DFT results

Formula; Space group; Case; Theory; Remark; Result; experiment
ordered Ge0.25Si0.75; Fmm2; P substituting for Ge (P_Ge), 1 in every 8 substituted; GGA-PBEsol; -; substitutional energy 0.0 eV; -
cubic indium nitride; -; -; GGA-PBE; -; atomic volume 16 A^3/atom; InN (P63mc): volume 15.39 Å³/atom (diffraction)
SnSi2Ge3; P3m1; Al substituting for Sn, 1 in 4; GGA-PBE; doubtful: it includes the strain energy of another functional's geometry; substitutional energy -0.4 eV; -
LuB2C2; P4/mbm; -; r²SCAN; -; B_0 193 GPa; -
AgCrSe2; R3m; (11-20) surface, 7.5 Å film; GGA-PBE; -; surface energy 0.4 J m⁻²; -
ordered In1.5Ga0.5O3; R3; Sn substituting for In (Sn_In) (site 2 of 3), 1 in every 12 substituted; GGA-PBEsol; -; substitutional energy 0.4 eV; -
ordered Ga0.5Al1.5BAs3; Cm; -; WC; doubtful: it includes the strain energy of another functional's geometry; formation energy -0.1 eV per atom; -
Mo6PtAl; Pm-3; Au substituting for Pt (Au_Pt), 1 in every 4 substituted; r²SCAN; -; "a 4.978 Å; average distance from the dopant site to its 12 nearest neighbors 2.809 Å; volume change per atom 0.323 %"; -
ordered HfS0.5SeTe0.5; P3m1; Cl substituting for S (Cl_S), at a (0001) biaxial strain of +1.2% (ordered structure's axes), site fraction 1/4; GGA-PBEsol; doubtful: it includes the strain energy of another functional's geometry; substitutional energy 0.1 eV; -
ordered Sc0.5In0.5N; C2; -; GGA-PBE; -; effective mass of electrons 0.20 m₀; -
PbGeSi8; Cm; -; GFN1-xTB (tight binding); -; atomic volume 24 A^3/atom; -
costibite cobalt antimony sulfide(100) surface; -; slab thickness = 9.0 Å; PET-OMat-S (machine-learned potential); -; surface energy 0.9 J m⁻²; -
PbCdTe2; -; neutral Pb vacancy (V_Pb) in a sheet, 36-atom supercell, referenced to the pure elements; PBE+D3(BJ); doubtful: it includes the strain energy of another functional's geometry; formation energy 0.2 eV; -
4H-zinc sulfide(11-20) surface; P6_3mc; slab thickness = 7.7 Å; MACE-MPA-0 (machine-learned potential); -; surface energy 0.4 J m⁻²; -
ScAl2N3; P6_3mc; -; HSE06+D3(BJ); -; "calculated maximum gap around the Fermi energy 4.460 eV; calculated energy gap between occupied and unoccupied states 4.460 eV"; -
ordered In0.75Ga0.25Te0.25Se0.75; Cm; -; PET-OMAD-S+D3(BJ) (machine-learned potential); -; formation energy -0.4 eV per atom; -
chromium silicon telluride; R-3; two-dimensional (2D) nanosheet, 2-layer stack; PBE+D3(BJ); -; magnetic moment per atom 0.6 μ_B/atom; -
ordered Ge0.5Si0.5O2; P-42_1m; neutral O vacancy (V_O) (next to 2 Ge and 1 Si), 24-atom supercell, referenced to the pure elements; GGA-PBEsol; -; formation energy 4.8 eV; -
Cr2Tl; I4/mmm; -; GGA-PBEsol; -; "a 3.033 Å; cell length c 9.548 Å"; -
ordered Ge0.4Si0.6; Imm2; neutral Ge vacancy (V_Ge) (site 4 of 4), 30-site supercell, μ_Ge at the Ge-rich limit; r2SCAN+rVV10; -; formation energy 3.5 eV; -
PbCaO2; Pmma; -; GGA-PBE; -; atomic volume 17 A^3/atom; -
L10 iron platinum(110) surface; -; slab thickness = 5.7 Å; DFT-LDA; doubtful; spin polarisation near the Fermi level -39.30 %; -
Al5SbP2As2; P1; -; r²SCAN; doubtful: it includes the strain energy of another functional's geometry; energy of mixing ΔE_mix (reference states: Al5P3As2 and Al5Sb3As2, both in space group Imm2) 16.95 meV/atom; -
zinc-blende gallium phosphide(110) surface; -; slab thickness = 21.1 Å; HSE; -; electron affinity 4.1 eV; electron affinity 3.74 eV ((110) face, photoemission ionisation energy less the band gap)
Cd6S3SeTe2; P3m1; neutral S vacancy (V_S) (site 3 of 3), 36-atom host supercell; GGA-PBE; -; "average outward displacement of the defect's nearest neighbors 0.050 Å; maximum host-atom displacement Δr_max 0.801 Å"; -
WV3S4Te4; P3m1; -; HSE; -; maximum atom-resolved spin moment 1.505 μB; -
Ta2NbSi6; C222; (001) surface, 19.7 Å film; GGA-PBEsol; -; "average nearest-neighbor distance ⟨d_NN⟩ 2.572 Å; geometric slab thickness excluding atomic radii 17.67 Å; minimum distance between any two atoms 2.526 Å"; -
Sr4AlTaO8; C2/m; -; GGA-PBE; -; "calculated maximum gap around the Fermi energy 3.051 eV; calculated energy gap between occupied and unoccupied states 3.051 eV"; -
Ta2NbAl9; C2/m; neutral N in an interstitial position (N_i), 36-atom supercell, referenced to the pure elements; GGA-PBE; doubtful: it includes the strain energy of another functional's geometry; formation energy 0.7 eV; -
2H-SiC; P63mc; (10-10) surface, 10.7 Å film, hydrogen-capped; r²SCAN; -; ionization potential 5.1 eV; -
Rb2NiTe2; Immm; -; rev-vdW-DF2; -; calculated smallest valence-to-conduction band gap at the same k-point 0.586 eV; -
tetragonal bismuth oxyiodide; -; two-dimensional (2D) nanosheet, 2-layer stack; LAK; -; electron affinity 4.5 eV; -